Simulation summary

| Formula | Symmetry | System | Theory | Remark | Result | measured |
|---|---|---|---|---|---|---|
| ordered Cd0.5Zn0.5O(11-20) surface | R3m, rhombohedral | thickness t = 5.0 Å | GGA-PBEsol | - | calculated smallest direct gap 1.054 eV | - |
| low quartz (silica) | - | (0001) surface plane, thickness t = 18.4 Å | HSE06@PBE | - | ionization energy 9.8 eV | SiO2 (amorphous): ionisation energy 9.4 eV |
| Hf5Zr2N7 | R-3m, rhombohedral | - | vdW-DF-C09 | doubtful: it includes the strain energy of another functional's geometry | formation energy -2.2 eV/atom | - |
| gamma-nickel(111) surface | - | thickness t = 5.9 Å | GGA-PBE | doubtful: it includes the strain energy of another functional's geometry | surface energy 2.2 J/m2 | Ni (Fm-3m): mean surface energy 2.28 J/m² (solid-vapor surface) |
| zinc-blende Si0.5Ge0.5(110) surface | - | 15.7 Å thick hydrogen-passivated film | GGA-PBEsol | - | ionization energy 4.4 eV | - |
| CoNiGeSi(010) surface | Pmc2_1, orthorhombic | thickness t = 17.5 Å | LDA | - | density of states within about 0.2 eV of the Fermi level 0.352 states/eV per atom | - |
| TiIrSi2(010) surface | P2_1/m, monoclinic | thickness t = 6.0 Å | r²SCAN | - | calculated band gap 0.0 eV | - |
| YScN2(110) surface | P4/mmm, tetragonal | thickness t = 14.2 Å | r²SCAN | - | electron affinity 2.9 eV | - |
| ordered Ga0.8Al0.2As(11-20) surface | R3m, rhombohedral | thickness t = 4.1 Å | r²SCAN | - | calculated smallest direct gap 2.096 eV | Ga0.8Al0.2As (alloy, F-43m): band gap 1.7 eV (film, host layers of quantum well solar cell) |
| ordered Zn0.5Cd0.5SnAsP | P1, triclinic | - | r²SCAN | - | hole mass (harmonic mean over directions) 0.149 m_e; shear modulus (Hill average) 33.43 GPa; Young's modulus (Hill average) 85.33 GPa; energy of mixing from ZnSnAsP and CdSnAsP in the Cc structure 6.924 meV/atom; Poisson's ratio (Hill average) 0.276; longitudinal speed of sound in a polycrystal 4.590 km/s | - |
| wurtzite CdS | P63mc | (11-20) surface, 4.1 Å film | GGA-PBEsol | - | mean distance to the nearest neighbour 2.449 Å; distance between the film's outermost nuclei 2.420 Å; shortest distance between two atoms 2.449 Å | - |
| ordered Ga0.2Al0.8As | Imm2, orthorhombic | - | PET-OMat-S (machine-learned potential) | - | lowest optical phonon at the zone centre (negative if imaginary) 68.52 cm⁻¹ | - |
| CuInSnGeO6 | R3 | - | LDA | doubtful: it includes the strain energy of another functional's geometry | energy of mixing from CuInSn2O6 and CuInGe2O6 in the R3 structure 33.45 meV/atom | - |
| rock-salt CaSe | Fm-3m | - | GW (G0W0 from PBE) | - | calculated band gap 3.5 eV | band gap 3.85 eV (NaCl type, single crystal, 2 K, indirect, X conduction band to Γ valence band) |
| Zr2Zn | I4/mmm | (100) surface, 6.6 Å film | GGA-PBE | - | mean distance to the nearest neighbour 2.918 Å; distance between the film's outermost nuclei 4.948 Å; shortest distance between two atoms 2.900 Å | - |
| Fe2CoNi(110) surface | P4/mmm, tetragonal | thickness t = 4.1 Å | LDA | - | work function 5.1 eV | - |
| PtCuAsS2 | Cmc2_1, orthorhombic | Sb substitutional on Pt (Sb_Pt), substituted fraction x = 1/6 | r²SCAN | - | density of states within about 0.4 eV of the Fermi level 0.211 states/eV per atom | - |
| zinc-blende cadmium selenide(110) surface | - | thickness t = 8.8 Å | r²SCAN | - | ionization energy 6.0 eV | CdSe (wurtzite, P63mc): ionisation energy 6.62 eV ((110) face, photothreshold) |
| WTaSeTe3 | P3m1, trigonal | In substitutional on W (In_W), substituted fraction x = 1/4 | LDA | - | density of states within about 0.4 eV of the Fermi level 0.664 states/eV per atom | - |
| tantala(010) surface | Cmmm, orthorhombic | thickness t = 19.5 Å | GGA-PBE | - | calculated smallest direct gap 1.953 eV | bulk Ta2O5 (Amm2): band gap 4.0 eV (powder, diffuse reflectance) |
| rock-salt ZrN | Fm-3m | - | RPBE | - | formation energy -1.8 eV/atom | formation enthalpy -87 kcal/mol (298 K) |
| Si3C(11-20) surface | R3m, rhombohedral | thickness t = 9.9 Å | GGA-PBEsol | - | work function 4.7 eV | - |
| fluorite-type PtSn2(111) surface | Fm-3m, cubic | thickness t = 3.7 Å | WC | - | density of states within about 0.2 eV of the Fermi level 0.772 states/eV per atom | - |
| gallium-I | - | - | optB86b-vdW | doubtful | mean Fermi velocity 7.155 10⁵ m/s | - |
| BaSrHfTiO6 | I-4 | - | GGA-PBE | doubtful | hole mass (harmonic mean over directions) 1.320 m_e | - |
| TiRu2Al | P4/mmm | (110) surface, 6.4 Å film | GGA-PBEsol | - | mean distance to the nearest neighbour 2.550 Å; distance between the film's outermost nuclei 4.361 Å; shortest distance between two atoms 2.517 Å | - |
| scotlandite (lead sulfite) | - | - | r²SCAN | - | shortest distance between two atoms 1.532 Å | - |
| Li2LuCl5 | I4/m | (100) surface, 12.1 Å film | HSE06@PBE | - | ionization energy 8.3 eV | - |
| zinc-blende ZnS | F-43m | - | HSE06@PBE | - | calculated band gap 3.2 eV | band gap 3.7 eV (zinc blende) |
| molybdenum sulfide selenide | C2/m, monoclinic | atomically thin sheet, 1-layer-thick film | HSE06@PBE | - | calculated smallest direct gap 2.135 eV | - |
| ordered Hf0.8Zr0.2C | R-3m, rhombohedral | W substitutional on Hf (W_Hf) (site 1 of 2), dopant: W, 8.33% | GGA-PBE | - | density of states within about 0.4 eV of the Fermi level 0.192 states/eV per atom | - |
| NaAlSi | Cmme | under -1% of biaxial strain in the (110) plane | GGA-PBE | - | lattice constant a 5.787 Å; lattice constant b 5.890 Å; lattice constant c 7.275 Å | - |